Task: estimate the r²SCAN result for the (11-20) face of HfOTe (P3m1, No. 156) (3.5 Å thick).
Answer: calculated smallest direct gap 2.434 eV

Task: estimate the DFT-LDA result for a 2D sheet of GeBi2Te4 (R-3m, No. 166) (2 layers thick).
Answer: calculated smallest direct gap 0.583 eV
Experiment gives bulk GeBi2Te4 (trigonal, R-3m) a band gap of 0.19 eV.

Task: estimate the HSE06@PBE result for Na2TeO3 (Pma2, No. 28).
Answer: calculated smallest direct gap 4.542 eV

Q: What does HSE06@PBE give for strontiofluorite (SrF2)?
A: The calculated smallest direct gap is 8.920 eV.

Q: What does LAK give for a (001) film of SnGeO4 (about 8 Å thick ({101} on the underlying tetragonal axes), with S for the outermost O)?
A: The calculated smallest direct gap is 1.347 eV.

Q: What does r2SCAN+D3(BJ) give for a 2D sheet of α-HgI2 (5 layers thick)?
A: The calculated smallest direct gap is 1.604 eV.
Experimentally, bulk HgI2 (red tetragonal, P42/nmc) has a band gap of 2.1 eV (300 K).

Task: estimate the PBE+D3(BJ) result for BiSbTe2Se (R3m, No. 160).
Answer: calculated smallest direct gap 0.219 eV

Task: estimate the r2SCANh result for ordered ZnS0.25Se0.75 (R3m, No. 160).
Answer: calculated smallest direct gap 2.602 eV

Task: estimate the HSE06@PBE result for the (11-20) surface of Cd2SSe (R3m) (4.3 Å film).
Answer: calculated smallest direct gap 2.806 eV

Q: What does PBE0@PBE give for the (1 0 0) face of Al4N3F3 (C2, No. 5) (4.1 Å thick)?
A: The calculated smallest direct gap is 2.552 eV.

Q: What does GGA-PBE give for Ge4Si (C2/m)?
A: The calculated smallest direct gap is 0.266 eV.
As measured, Si0.2Ge0.8 (hexagonal (lonsdaleite, 2H) random alloy, P63/mmc) has a band gap of 0.57 eV (nanostructure, 4 K, photoluminescence).

Q: What does HSE06@PBE give for the (0 1 0) face of MgZn2O3 (Imm2, No. 44) (19.4 Å thick)?
A: The calculated smallest direct gap is 3.330 eV.
Measurements on MgZn2O3 (alloy, P63mc) find a band gap of 3.99 eV (film, optical transmission).

Task: estimate the rSCAN result for the (11-20) surface of wurtzite GaP (P63mc) (7.7 Å film).
Answer: calculated smallest direct gap 2.167 eV
When GaP (P63mc) is measured, the band gap is 2.19 eV (nanostructure, film, 10 K, photoluminescence excitation).

Q: What does HSE give for GeP (C2/m, No. 12)?
A: The calculated smallest direct gap is 0.918 eV.
As measured, it has a band gap of 0.9 eV.

Task: estimate the HSE06@PBE result for the (0 0 1) face of α-cristobalite SiO2 (7.0 Å thick).
Answer: calculated smallest direct gap 5.499 eV
Experiment gives bulk SiO2 (P42/mnm) an optical gap of 8.75 eV (single crystal, 290 K, optical absorption threshold).

Task: estimate the PBE0@PBE result for the (10-10) face of wurtzite AlN (5.4 Å thick).
Answer: calculated smallest direct gap 4.556 eV
Measurements on bulk AlN (hexagonal, P63mc) find a band gap of 6.0 eV.

Task: estimate the HSE06@PBE result for a (110) film of MgO (about 12 Å thick, with Zn for the outermost Mg).
Answer: calculated smallest direct gap 2.969 eV

Q: What does HSE give for ordered Zr0.5Ti0.5O2 (I-4m2, No. 119)?
A: The calculated smallest direct gap is 4.095 eV.
Experimentally, Zr0.5Ti0.5O2 (alloy, Pbcn) has a band gap of 3.65 eV (diffuse reflectance at room temperature).

Q: What does HSE06@PBE give for the (1 0 0) face of beta-Ga2O3 (6.1 Å thick)?
A: The calculated smallest direct gap is 3.692 eV.
As measured, bulk Ga2O3 (β, monoclinic, C2/m) has a smallest direct gap of 4.76 eV.

Q: What does HSE06@PBE give for a 2D sheet of PbBr2 (P6_3mc, No. 186) (3 layers thick)?
A: The calculated smallest direct gap is 3.470 eV.
In experiments on bulk PbBr2 (Pnma), the band gap is 4.23 eV (from exciton spectrum).

Task: estimate the GGA-PBE result for the (1 0 0) face of Na4ZrCO6 (C2, No. 5) (9.3 Å thick).
Answer: calculated smallest direct gap 3.005 eV

Task: estimate the HSE06@PBE result for Zn2PI (R3m, No. 160).
Answer: calculated smallest direct gap 1.812 eV

Task: estimate the HSE result for the (11-20) face of MgS2 (R-3m, No. 166) (7.9 Å thick).
Answer: calculated smallest direct gap 2.405 eV

Task: estimate the RPBE result for a 2D sheet of WSSe (P-3m1, No. 164) (4 layers thick).
Answer: calculated smallest direct gap 1.725 eV
Experimentally, WSSe (alloy, P63/mmc) has an optical gap of 1.77 eV (1 layer, micro-photoluminescence peak).

Q: What does GGA-PBE give for the (11-20) surface of MgBeO2 (P3m1) (13.5 Å film)?
A: The calculated smallest direct gap is 3.487 eV.

Q: What does HSEsol give for a sheet of BiSb5Te9 (Cm) (2 layers)?
A: The calculated smallest direct gap is 0.740 eV.

Task: estimate the HSE06@PBE result for ordered Rb0.5Na0.5LiO (Pmn2_1, No. 31).
Answer: calculated smallest direct gap 3.108 eV

Task: estimate the GGA-PBE result for the (010) surface of MgGeP2 (Pna21) (8.2 Å film).
Answer: calculated smallest direct gap 1.550 eV
In experiments on bulk MgGeP2 (sphalerite, F-43m), the band gap is 2.0 eV.

Task: estimate the HSE06@PBE result for a 2D sheet of W2MoS3Se3 (Cm, No. 8) (layer count 1).
Answer: calculated smallest direct gap 2.309 eV

Q: What does GGA-PBE give for the (1 0 0) face of ordered ZnSe0.5S0.5 (Pmn2_1, No. 31) (3.9 Å thick)?
A: The calculated smallest direct gap is 3.488 eV.

Q: What does HSE give for InScO3 (C2/m)?
A: The calculated smallest direct gap is 4.642 eV.

Q: What does DFT-LDA give for the (1 1 1) face of diamond cubic Si (H-terminated 15.7 Å slab)?
A: The calculated smallest direct gap is 1.575 eV.
As measured, bulk Si (diamond, Fd-3m) has a smallest direct gap of 3.4 eV (approximate).